MgIr2Pb2 (space group #59) | PBEsol | atomic volume: 20 Å³/atom
rock-salt ScSb | MS1 | atomic volume: 25 Å³/atom [observed: volume 25.14 Å³/atom (diffraction)]
Pb3In2O6 (space group I4/mmm) | r2SCAN | atomic volume: 16 Å³/atom
Ca3Zn2Ga (space group P-3m1), +1% biaxial strain in the (10-10) plane | r2SCAN | atomic volume: 25 Å³/atom
TaMoCo (space group #156) | PBEsol | atomic volume: 15 Å³/atom
Rb2Li2ZrS4 (space group #1) | PBEsol | atomic volume: 26 Å³/atom
RuCu11 (space group C2/m) | PET-OMat-S (machine-learned potential) | atomic volume: 12 Å³/atom
In3GaBP5 (space group #160) | GFN1-xTB (tight binding) | atomic volume: 23 Å³/atom
Li5HF4 (space group #166), +4.5% biaxial strain parallel to (0001) | SG4 | atomic volume: 9 Å³/atom
AuAlTi2O6 (space group #123) | HSE06 | atomic volume: 11 Å³/atom
C13H6Te12 (space group #2) | rVV10 | atomic volume: 21 Å³/atom
AsCu3 (space group #221) | rev-vdW-DF2 | atomic volume: 13 Å³/atom [observed: AsCu3 (P-3c1): volume 13.48 Å³/atom (diffraction)]